PBEsol predicts that hexagonal Laves phase Mn2Co3Ge in P63/mmc (-0.5% biaxial strain in the (11-20) plane) has a magnetic moment of 1.63 μ_B/atom.

r2SCAN+rVV10 gives intermetallic IrCo2Cu2Al in No. 44 a magnetic moment of 0.71 μ_B/atom.

r2SCAN predicts that intermetallic Fe3Co3Ni2 in No. 99 (at the lattice parameters of Fe3Co3Pt2) has a magnetic moment of 2.01 μ_B/atom.

MS-B86bl gives CoIrNiAl in Pmmm a magnetic moment of 0.49 μ_B/atom.

PBEsol predicts that ytterbium iron oxide (YbFe2O4) in No. 166 (remark: doubtful) has a magnetic moment of 1.09 μ_B/atom.

rev-vdW-DF2 gives magnesium manganese chloride (Mg2MnCl6) in No. 12 (magnetic moments reversed on every other (110) plane) a magnetic moment of 0.00 μ_B/atom.

rSCAN predicts that Ta2MnPt9 in P4/mmm (on the lattice of Zr2MnPt9) has a magnetic moment of 0.41 μ_B/atom.

PBEsol predicts that intermetallic Ti2Cu3 in No. 129 (sheared by +3.38% between the [100] and [001] axes) has a magnetic moment of 0.06 μ_B/atom.

LDA predicts that intermetallic MoCo4Cu in No. 97 has a magnetic moment of 0.43 μ_B/atom.

HSE06 gives lanthanum vanadium manganese phosphide (LaVMnP2) in No. 119 (remark: doubtful) a magnetic moment of 0.30 μ_B/atom.

HSE12s predicts that quaternary Heusler CoFeCrGe ((001) in-plane biaxial strain of +0.8%) has a magnetic moment of 1.46 μ_B/atom. As measured, unstrained CoFeCrGe (F-43m) has a saturation moment per atom of 0.75 μB (polycrystal, 5 K, M(H) in a PPMS).

PBEsol predicts that intermetallic VMnFeZn in No. 216 (remark: doubtful) has a magnetic moment of 0.48 μ_B/atom.